Crystal, Symmetry, System, Method, Remark, Result, measured
tetragonal Mg3AuZn2, P4/mmm, -, r²SCAN, -, density of states within about 0.2 eV of the Fermi level 0.267 states/eV per atom, -
CsPbBiCl6, P312, -, PBEsol+D3(BJ), -, mean electron effective mass 0.87 electron masses, -
tetragonal YRuGa5, P4/mmm, "Ru(Y)^× defect, supercell size: 28 atoms, reference: pure elements", LDA, -, formation energy 4.46 eV, -
cubic Au12Ge, Im-3, "Pd(Au) defect, substitution level 1/24", WC, doubtful: it includes the strain energy of another functional's geometry, substitution energy -0.31 eV, -
monoclinic sodium azide, -, -, r²SCAN, -, lattice constant a 6.070 Å; lattice constant b 3.619 Å; lattice constant c 5.194 Å; density 1.961 g/cm³; mean distance to the nearest neighbour 1.493 Å; mean distance from Na to its 6 nearest neighbours 2.476 Å, "a = 6.211, b = 3.658, c = 5.323 Å (on the paper's own axes); NaN3 (hexagonal, R-3m): density 1.853 g/cm³"
hexagonal Ni24CrGe11, P-62m, -, r²SCAN, -, density of states within about 0.4 eV of the Fermi level 0.606 states/eV per atom; spin polarisation near the Fermi level 6.16 %; largest spin moment on one atom 3.009 μB, -
A15 Nb3Si, Pm-3n, "Sn substituting for Si, 1 in 8", HSE06, -, density of states within about 0.4 eV of the Fermi level 0.852 states/eV per atom, -
bcc gold, -, "Nb(Au) defect, substitution level 1/32", mBEEF, doubtful: it includes the strain energy of another functional's geometry, substitution energy -0.18 eV, -
tetragonal Mg2Ac4Ni2O11N, P4/mmm, middle pair, r²SCAN, -, shortest distance between the two N atoms 3.656 Å, -
monoclinic Zn2Sn2PBi3, C2, -, PET-OMAD-S (machine-learned potential), -, formation energy 0.05 eV per atom, -
HfZr2TiS8, -, "v(S)^× defect (site 1 of 8) in a sheet, supercell size: 36 atoms, reference: pure elements", r²SCAN, -, formation energy 3.06 eV, -
trigonal CoNiCuAl2(11-20) slab, P3m1, t_film = 7.8 Å, PBEsol, -, work function 4.69 eV, -
corundum-type indium sulfide(10-10) slab, -, t_film = 5.7 Å, HSE06, -, surface energy 0.25 J/m², -
rhombohedral BaPd2Bi3, R-3m, "v(Ba)^× defect, 24-site supercell", PBEsol, -, density of states within about 0.4 eV of the Fermi level 0.491 states/eV per atom, -
tetragonal WFe2Al, P4/mmm, "In(Al) defect, substitution level 1/8", r²SCAN, "doubtful: the cells may be in different spin or electronic states, so their differences needn't come from the stated change", substitution energy -1.20 eV, -
cubic Mn2FeAs(110) slab, F-43m, t_film = 4.0 Å, HSE06, doubtful, work function 3.90 eV, -